Simulation summary

PET-MAD-S 1.6+D3(BJ) (machine-learned potential) run on alpha-CsSnI₃ (space group Pm-3m) finished: bulk modulus B = 16 GPa
r²SCAN+D3(BJ) run on In₄P₃As (space group Cm) finished: bulk modulus B = 68 GPa
SevenNet-0 (machine-learned potential) run on ZrNbMn (space group Imma) (remark: doubtful: it relaxed to a cell whose proportions differ from the given one's by over 8%) finished: bulk modulus B = 164 GPa
LDA run on wurtzite AlAs (space group P63mc) finished: bulk modulus B = 75 GPa [measured: AlAs (F-43m): bulk modulus 74 GPa (X-ray diffraction in a diamond anvil cell)]
PBEsol run on TaNbP₂ (space group Imm2) finished: bulk modulus B = 212 GPa
EAM (force field) run on AgCuAl2 (space group Cm) (remark: doubtful: it relaxed to a cell whose proportions differ from the given one's by over 8%) finished: bulk modulus B = 120 GPa
PET-OMat-S (machine-learned potential) run on RbAu₄Tl₆ (space group P-6m2) finished: bulk modulus B = 34 GPa
PET-MAD-S 1.6 (machine-learned potential) run on NbTi₃Si₄ (space group Pm) finished: bulk modulus B = 149 GPa
MACE-MPA-0 (machine-learned potential) run on HgPbSTe (space group R3m) (remark: doubtful: it relaxed to a cell whose proportions differ from the given one's by over 8%) finished: bulk modulus B = 16 GPa
PBEsol run on In₂AlP₃ (space group P3m1) finished: bulk modulus B = 72 GPa
rVV10 run on CuSnO₂ (space group P4mm) finished: bulk modulus B = 40 GPa
SevenNet-l3i5 (machine-learned potential) run on Cu2SiO4 (space group I41/amd) finished: bulk modulus B = 84 GPa
SevenNet-l3i5 (machine-learned potential) run on Lu₂TaNbO₈ (space group C2) finished: bulk modulus B = 153 GPa
PET-MAD-S 1.6 (machine-learned potential) run on Cs₂SnGeCl₆ (space group P4/mmm) finished: bulk modulus B = 26 GPa
MACE-MPA-0 (machine-learned potential) run on cubic SrTiO₃ (space group Pm-3m), under 4.5 GPa pressure finished: bulk modulus B = 191 GPa [measured: SrTiO3 (perovskite, Pm-3m): bulk modulus 174 GPa (isotropic aggregate)]
PET-MAD-S 1.6 (machine-learned potential) run on In4GaScN6 (space group Cm) finished: bulk modulus B = 143 GPa
MACE-MPA-0 (machine-learned potential) run on Sn₃Ge₆Si (space group R3m) finished: bulk modulus B = 60 GPa
PET-OMAD-S (machine-learned potential) run on Lu2Sc3N5 (space group Immm) finished: bulk modulus B = 193 GPa
GFN1-xTB (tight binding) run on Ga₅AlPAs₅ (space group P3m1) finished: bulk modulus B = 53 GPa
PBEsol run on fcc Cu finished: bulk modulus B = 164 GPa [measured: bulk modulus 138 GPa (293 K, 99.9% purity)]
PBEsol run on NiAg₂Zn (space group P4/mmm) finished: bulk modulus B = 141 GPa
PET-OMat-S (machine-learned potential) run on Pd₅CoGeSi₂ (space group Amm2) finished: bulk modulus B = 159 GPa
PET-OMat-S (machine-learned potential) run on ZrTi₇N₄ (space group Cm) finished: bulk modulus B = 191 GPa
MACE-MPA-0+D3(BJ) (machine-learned potential) run on InAl3O6 (space group R-3) finished: bulk modulus B = 176 GPa
SevenNet-l3i5 (machine-learned potential) run on AgO (space group P42/mmc) finished: bulk modulus B = 107 GPa
PBEsol run on Zn₆SeTe₅ (space group Cm) finished: bulk modulus B = 53 GPa
SevenNet-l3i5 (machine-learned potential) run on Fe2Ni5 (space group C2/m) finished: bulk modulus B = 155 GPa
PBEsol run on CuCl (space group Fm-3m) finished: bulk modulus B = 73 GPa [measured: CuCl (sphalerite, F-43m): bulk modulus 39.3 GPa]
PBE run on cubic AlP, lattice fixed to that of GaP finished: bulk modulus B = 77 GPa [measured: unstrained AlP (F-43m): bulk modulus 95 GPa]
PET-OMat-S (machine-learned potential) run on GeC (space group R-3m) finished: bulk modulus B = 124 GPa
PET-MAD-S 1.6+D3(BJ) (machine-learned potential) run on GeSSe (space group P3m1) finished: bulk modulus B = 40 GPa
PET-OMat-S (machine-learned potential) run on In3PSb2 (space group P3m1) finished: bulk modulus B = 41 GPa